With DFT (r2SCAN), we obtain for CoNaSe in No. 51 a ρ of 4.84 g/cm3, a formation energy with respect to competing phases of 219 meV atom⁻¹, a cohesive energy of 3.31 eV/atom and a density of states at the Fermi level of 0.16 per eV per atom.
With DFT (r2SCAN), we obtain for MnRbI3 in No. 9 a maximum local moment m_max of 4.39 μB, a spontaneous magnetization of 0.00 T and an energy change from FM to the most stable non-FM ordering of -21.8 meV per magnetic atom.
With DFT (r2SCAN), we obtain for Li2Rb2GeO4 in No. 2 a ρ of 3.96 g/cm3, a formation energy with respect to competing phases of -29 meV atom⁻¹ and a cohesive energy of 4.20 eV/atom.
With DFT (PBE), we obtain for RbAcS2 in R-3m a formation energy from the elements of -1.9 eV/atom.
With r2SCAN+rVV10, we obtain for SnCrVSc in No. 216 a maximum local moment m_max of 3.60 μB, a spontaneous magnetization of 0.00 T and an energy change from FM to the most stable non-FM ordering of -572.7 meV per magnetic atom.
Calculations on trirutile Ta2FeO6 with r2SCAN+U yield a calculated band gap of 2.1 eV.
With r2SCAN+rVV10, we obtain for MoTe2 in Pmn21 a total magnetic moment per atom of 0.0 μ_B/atom.
With hybrid DFT (HSE06), we obtain for Hg3SeS2 in No. 5 a calculated minimum vertical gap between the valence and conduction bands of 1.80 eV.
With r2SCAN+U, we obtain for LiMnC2O6 in No. 13 a maximum local moment m_max of 3.43 μB, a spontaneous magnetization of 0.00 T and an energy change from FM to the most stable non-FM ordering of -6 meV per magnetic atom.
Calculations on VCrKF6 in No. 186 with r2SCAN+U yield a cell volume per atom of 15 Å³ per atom.
Calculations on silver subfluoride (Ag2F) in P-3m1 with DFT (r2SCAN) yield a calculated band gap of 0.0 eV. In experiments on it, the band gap is 0 eV (a metal, no gap).
Calculations on CaHgSe2O6 in No. 14 with DFT (r2SCAN) yield a formation energy from the elements of -1.4 eV/atom.
Calculations on AgBaSb in No. 194 with HSEsol yield a total magnetic moment per atom of 0.0 μ_B/atom.
Calculations on La(OH)3·5H2O in No. 8 (compare: mixture) with DFT-LDA yield a calculated Kohn–Sham gap in the local-density approximation (LDA) of 4.61 eV.
With r2SCAN+rVV10, we obtain for EuCsF3 in No. 221 a formation energy from the elements of -3.6 eV/atom.
Calculations on MoSr3O6 in No. 14 with DFT (PBE) yield a calculated minimum vertical gap between the valence and conduction bands of 2.50 eV.
Calculations on InNaSi2O6 clinopyroxene with DFT (PBE) yield a formation energy from the elements of -2.4 eV/atom.
With hybrid DFT (HSE06), we obtain for LiGeN2 in No. 33 a calculated minimum vertical gap between the valence and conduction bands of 0.90 eV and a ρ of 3.81 g/cm3.
Calculations on PtEuSi in No. 62 with DFT (r2SCAN) yield a total magnetic moment per atom of 0.0 μ_B/atom.
Calculations on NiCs3O3 in No. 12 with DFT (r2SCAN) yield a cell volume per atom of 23 Å³ per atom.
Calculations on Sr3SiH2 in No. 62 with DD-r2SCANH with spin-orbit coupling yield a minimum direct energy gap less the fundamental gap with the dielectric-dependent hybrid DD-r²SCANH of 0.01 eV.
With hybrid DFT (HSE06), we obtain for kyawthuite (BiSbO4) a calculated band gap of 4.3 eV.
With DD-r2SCANH with spin-orbit coupling, we obtain for ZrAg7F15 in No. 8 a calculated band gap of 1.2 eV.
With r2SCAN+rVV10, we obtain for Cu2ReCl6 in R-3 a ρ of 4.59 g/cm3, a formation energy with respect to competing phases of 25 meV atom⁻¹ and a cohesive energy of 3.48 eV/atom.